First-principles data

* gallium phosphide: GW (G0W0@PBEsol) computed smallest direct gap 2.400 eV [experimental value: smallest direct gap 2.9 eV (extrapolated to 0 K, photoconductivity)]
* monoclinic Mn2PI in Cm, uniaxial ε_[100] = -3%, ε_⊥ = 0: HSE06 computed smallest direct gap 2.529 eV, largest spin moment on one atom 4.248 μB
* HfO2 in P42/nmc: PBE0 computed smallest direct gap 7.202 eV [experimental value: HfO2 (phase not stated): smallest direct gap 5.9 eV]
* tetragonal Si2CGe in I-42d, +0.75% isotropic strain within the (100) plane: optB88-vdW computed smallest direct gap 0.591 eV
* Li2ZrTeO6 in R3: HSE06@PBE computed smallest direct gap 5.323 eV
* Mg2CdZnO4 in Cm: r²SCANh computed smallest direct gap 2.636 eV
* tetragonal zirconium silicate in I-4m2: mBJ computed smallest direct gap 4.288 eV
* zincblende tin carbide: PBE0@PBE computed smallest direct gap 2.146 eV
* trigonal ordered In0.375Ga0.375Al0.25N in P3m1: PBE computed smallest direct gap 0.453 eV
* rhombohedral AuLaO2 in R-3m: PBEsol+D3(BJ)+U computed smallest direct gap 2.688 eV
* trigonal SnSi5C6 in P3m1, -2.4% biaxial (0001) strain at constant perpendicular cell length: HSE06@PBE computed smallest direct gap 3.196 eV
* ε-InSe in P-6m2: r2SCAN computed smallest direct gap 0.697 eV [experimental value: band gap 1.31 eV (4 K, near-band-edge photoluminescence peak)]
* monoclinic lanthanum metaborate in C2: HSE06 computed smallest direct gap 6.939 eV
* trigonal ordered Cd0.8Hg0.2Se in P3m1, ordered P3m1 structure with 10% unlike-atom pairs: r2SCAN computed smallest direct gap 0.364 eV
* trigonal Bi2Mg2Ba in P-3m1: PBE computed smallest direct gap 0.729 eV
* ZnSnSSe, two-dimensional crystal: PBE (remark: doubtful: it relaxed to a cell whose proportions differ from the given one's by over 8%) computed smallest direct gap 1.247 eV